monoclinic Sn2Cu3Ag3 [Pm], biaxially strained by +2% in the (100) plane, cell otherwise fixed; MACE-MPA-0 (machine-learned potential); energy relative to the unstrained cell: 7.238 meV/atom; mean in-plane stress, positive in tension: 3.204 GPa
TiNbRu4IrAl3 [Amm2], -0.75% biaxial strain in the (100) plane; vdW-DF-cx (remark: doubtful); density of states within about 0.2 eV of the Fermi level: 0.395 states/eV per atom
cubic dilithium oxide [Fm-3m], biaxially strained by +3.6% in the (001) plane, cell otherwise fixed; DFT-PBEsol; energy relative to the unstrained cell: 13.87 meV/atom; mean in-plane stress, positive in tension: 7.209 GPa
rhombohedral MnCdAsCl [R3m], +1% isotropic strain within the (10-10) plane; PET-OMat-S (machine-learned potential) (remark: not the ground state); energy relative to the unstrained cell: 0.496 meV/atom; mean in-plane stress, positive in tension: 0.307 GPa
orthorhombic Hg2CdTe3 [Imm2], +1.2% isotropic strain within the (001) plane; DFT (LDA); volume: 34.0 Å³ per atom
D022 TaPd3 [I4/mmm]; PW91; density of states within about 0.2 eV of the Fermi level: 0.365 states/eV per atom; mean Fermi velocity: 5.348 10⁵ m/s
Zr2CN [R-3m], +0.5% biaxial strain in the (0001) plane; PW91; calculated band gap: 0.00 eV
kesterite-type copper zinc tin sulphide; DFT-PBE; volume: 20.5 Å³ per atom [experiment: volume 20.02 Å³/atom (293 K, diffraction)]
rhombohedral Cr4NbC5 [R-3m]; MS2; density of states within about 0.2 eV of the Fermi level: 0.392 states/eV per atom; spin polarisation near the Fermi level: 33.98 %; largest spin moment on one atom: 2.003 μB
orthorhombic lanthanum aluminium oxide [Imma]; DFT-PBE; volume: 11.1 Å³ per atom [experiment: LaAlO3 (Pm-3m): volume 11.08 Å³/atom (diffraction)]
monoclinic ZnMgCl4 [P2/m]; HSE06@PBE; calculated band gap: 5.80 eV
monoclinic Cu4AgAs3S4 [Pm], +1.5% isotropic strain within the (001) plane; DFT-PBE; calculated band gap: 0.00 eV